r2SCAN+rVV10 gives HgRbSb (#194) a formation energy of -0.46 eV per atom.
r2SCAN meta-GGA gives BeCd3S4 (#121) a formation energy of -0.88 eV per atom.
r2SCAN meta-GGA predicts that Ca9Ge3O2 (P-3m1) has a formation energy of -1.34 eV per atom.
r2SCANh predicts that Ag8B8O31PoZn16 (#8) (NSP calculation) has a formation energy of -1.56 eV per atom.
r2SCAN+rVV10 gives ordered Ga0.25Al0.75Sb (#121) a formation energy of -0.23 eV per atom.
r2SCAN meta-GGA gives LiIrO3 (Pmma) a formation energy of -1.25 eV per atom.
r2SCAN meta-GGA predicts that TbThNi2 (Amm2) has a formation energy of -0.41 eV per atom.
r2SCAN+rVV10 predicts that molybdenum sesquisulfide (Mo2S3) (#11) has a formation energy of -0.84 eV per atom. Experiment gives it a formation enthalpy of -387 kJ/mol (298 K).
r2SCAN+rVV10 predicts that In31PdSe16Sn16 (#3) has a formation energy of -0.27 eV per atom.
r2SCAN meta-GGA predicts that C2NTi3 (#71) has a formation energy of -1.34 eV per atom.
r2SCAN meta-GGA predicts that Sr2MgTeO6 (I4/m) has a formation energy of -2.57 eV per atom.
r2SCAN meta-GGA gives TbAgTe2 (P-421m) a formation energy of -1.10 eV per atom.
r2SCAN meta-GGA gives C2NbTi (#166) a formation energy of -0.82 eV per atom.
HSEsol predicts that petedunnite (CaO6Si2Zn) (#15) has a formation energy of -2.83 eV per atom.
r2SCAN meta-GGA gives CaCu2Sn2 (#129) a formation energy of -0.31 eV per atom.
r2SCAN meta-GGA gives silver bismuth tetraiodide (AgBiI4) (#74) a formation energy of -0.44 eV per atom.
r2SCAN meta-GGA gives AgInMg2Se4 (#8) a formation energy of -0.98 eV per atom.
r2SCAN+U gives Cu8MnNb4O32Sr8Y3 (#1) a formation energy of -2.59 eV per atom.
r2SCAN meta-GGA gives Al7MoO48Y24 (#1) a formation energy of -3.67 eV per atom.
HSE06 hybrid DFT predicts that LiNbO3-type magnesium titanate has a formation energy of -3.07 eV per atom. As measured, MgTiO3 (R-3) has a formation enthalpy of -1570 kJ/mol (298 K, Kubaschewski's thermochemical tables).
r2SCAN meta-GGA gives HfWRe (Cmcm) (no spin) a formation energy of -0.27 eV per atom.
r2SCAN+rVV10 gives Dy3Sb2Te (#71) a formation energy of -1.49 eV per atom.
r2SCAN+rVV10 gives diindium pentatelluride(I) a formation energy of -0.31 eV per atom. As measured, In2Te5 (phase not stated) has a formation enthalpy of -175.3 kJ/mol (298.15 K).
r2SCAN meta-GGA predicts that Ge15TcTe8Se8 (P1) has a formation energy of -0.04 eV per atom.
r2SCAN meta-GGA predicts that Pa2Mo (I4/mmm) has a formation energy of -0.01 eV per atom.
r2SCAN meta-GGA gives Ag24CoO32Sb7 (#1) a formation energy of -0.73 eV per atom.
r2SCAN+rVV10 gives SiTe4Zn2 (#121) a formation energy of -0.33 eV per atom.
r2SCAN meta-GGA predicts that HfSn2 (#180) has a formation energy of -0.26 eV per atom.
r2SCAN meta-GGA gives O6Ra4Zr (#167) a formation energy of -2.94 eV per atom.
DFT-LDA gives TaV2 Laves phase (#227) a formation energy of -0.10 eV per atom.
r2SCAN+rVV10 predicts that chalcopyrite NaPN2 (I-42d) has a formation energy of -0.86 eV per atom.
r2SCAN meta-GGA gives Co7Ni3 (#38) a formation energy of 0.00 eV per atom.